Calculated properties

Q: What does HSE06 give for SrNi2As2 (No. 139) (biaxial ε∥ = +3%, (100) plane)?
A: The calculated energy band gap is 0.00 eV.
In experiments on unstrained SrNi2As2 (I4/mmm), the band gap is 0 eV (a metal, no gap).

Task: estimate the HSE06 result for Ti2ZnN MAX phase.
Answer: calculated energy band gap 0.00 eV

Task: estimate the DD-PBE0 result for Hf2PbGeO8 (No. 65).
Answer: calculated energy band gap 2.82 eV

Q: What does HSE06 give for Cs2K2Mg4Sb3As (I4mm)?
A: The calculated energy band gap is 1.59 eV.

Task: estimate the LDA result for WSSe (No. 12).
Answer: calculated energy band gap 0.00 eV
In the lab, WSSe (P3m1) shows an optical gap of 1.84 eV (film, 1 layer, photoluminescence band centre).

Q: What does r²SCAN give for TiSiC2 (No. 31)?
A: The calculated energy band gap is 1.29 eV.

Q: What does HSE06 give for thallium hafnium bromide (No. 12)?
A: The calculated energy band gap is 4.12 eV.

Task: estimate the r²SCAN result for CaSb2O6 (C2/m).
Answer: calculated energy band gap 2.60 eV
In experiments on CaSb2O6 (layered structure, P-31m), the band gap is 3.6 eV.